First-principles data

Compound; Space group; Case; Method; Remark; Result; expt.
Pd8Te; I4/mmm, no. 139; -; hybrid DFT (HSE06); -; average DOS within approximately ±0.2 eV of the Fermi level 0.594 states/eV per atom; -
Cd2In3AlO8; R-3m, no. 166; -; evGW0@PBEsol; -; calculated Eg^dir 2.546 eV; -
YOCl; R-3m; -; MACE-MPA-0+D3(BJ) (machine-learned potential); -; V/N 19.8 Å^3/atom; YOCl (P4/nmm): volume 16.75 Å³/atom (diffraction)
NaP3; I4/mcm; -; r²SCAN+D3(BJ)-ATM; -; calculated energy band gap 0.56 eV; -
LaAuS2; P2_1/m, no. 11; -; DFT (PBEsol); -; "mean electronic dielectric constant ε∞ 6.373; static refractive index n(0) averaged over directions 2.525"; -
SrHfO3; Cmcm, no. 63; biaxially strained by +1.5% in the (001) plane; optB88-vdW; -; "elastic strain energy 5.511 meV per atom; mean in-plane stress (negative in compression) 4.192 GPa"; -
NbTi2MoB4; Amm2, no. 38; -; hybrid DFT (HSE06); -; calculated energy band gap 0.00 eV; -
VAu; P4/nmm, no. 129; under 16 GPa; DFT-LDA; -; magnetization M 0.00 μB per atom; -
CaCu2Al3; P6/mmm, no. 191; -; DFT (r2SCAN); -; V/N 16.9 Å^3/atom; -
ordered Nb2Te0.75S0.25; I4mm, no. 107; -; rVV10; -; bulk modulus K 65 GPa; -
TiTaWPt; F-43m, no. 216; -; hybrid DFT (HSE06); -; bulk modulus K 240 GPa; -
CdZnSSe; P3m1, no. 156; (0001)-plane biaxial strain: -2.4%, cell clamped out of plane; DFT (r2SCAN); without LO-TO splitting; highest Γ-point phonon frequency 350 cm^-1; -